{"formula": "cubic Ti-Fe-Ir-Ga compound TiFeIrGa", "sg": "F-43m", "xc": "AM05", "atomic volume [Å^3/atom]": 13.0}
{"formula": "orthorhombic calcium zinc oxide (Ca3ZnO4)", "sg": "Cmmm", "xc": "r2SCAN+D3(BJ)-ATM", "atomic volume [Å^3/atom]": 12.6}
{"formula": "monoclinic silver manganese oxide (AgMnO2)", "sg": "C2/m", "case": "(100)-plane biaxial strain: +2%", "xc": "r²SCAN", "remark": "not the ground state", "atomic volume [Å^3/atom]": 12.7}
{"formula": "hexagonal Sc4InSiC2", "sg": "P-6m2", "xc": "r²SCAN", "atomic volume [Å^3/atom]": 17.5}
{"formula": "K2AlH5", "sg": "P4/mmm", "xc": "HSE", "atomic volume [Å^3/atom]": 15.5}
{"formula": "tetragonal ZnAlBS4", "sg": "I-4", "xc": "r²SCAN", "atomic volume [Å^3/atom]": 18.7}
{"formula": "monoclinic cesium bismuth nitride (CsBiN)", "sg": "C2/m", "xc": "r²SCAN", "atomic volume [Å^3/atom]": 37.9}
{"formula": "rhombohedral InGa4P2As3", "sg": "R3m", "case": "pressure: 2 GPa", "xc": "r²SCAN", "atomic volume [Å^3/atom]": 22.2}
{"formula": "fluorite-type PtAl2", "sg": "Fm-3m", "case": "-2.4% [111] uniaxial strain", "xc": "MS1", "atomic volume [Å^3/atom]": 17.0, "experimental value": "unstrained PtAl2 (Fm-3m): volume = 17.20 Å³/atom (diffraction)"}
{"formula": "Y2Pt2Cu", "sg": "Immm", "xc": "r2SCAN+rVV10", "atomic volume [Å^3/atom]": 19.8}
{"formula": "tetragonal In2SbSe", "sg": "P4/mmm", "xc": "MS-B86bl", "atomic volume [Å^3/atom]": 26.7}
{"formula": "tetragonal Fr2AsIBr4", "sg": "I4mm", "xc": "GGA-PBEsol", "atomic volume [Å^3/atom]": 41.3}
{"formula": "rhombohedral CNH6F", "sg": "R3m", "xc": "vdW-DF3-opt1", "atomic volume [Å^3/atom]": 8.2}
{"formula": "SnO2", "sg": "P21", "xc": "PET-OMAD-S (machine-learned potential)", "atomic volume [Å^3/atom]": 21.6, "experimental value": "SnO2 (P42/mnm): volume = 11.92 Å³/atom (diffraction)"}
{"formula": "CrB-type ScSi", "sg": "Cmcm", "case": "-1% [010] uniaxial strain", "xc": "DFT-LDA", "atomic volume [Å^3/atom]": 17.1}
{"formula": "hexagonal NaAlSbH", "sg": "P63mc", "xc": "r2SCAN+D3(BJ)", "atomic volume [Å^3/atom]": 21.7}